We ran PET-OMat-S+D3(BJ) (machine-learned potential) on 87R-SiC (space group R3m) (-2.4% biaxial strain in the (11-20) plane) and found that its atomic volume is 9.9 Å^3/atom. Measurements on unstrained SiC (R3m) find a volume of 10.34 Å³/atom (diffraction).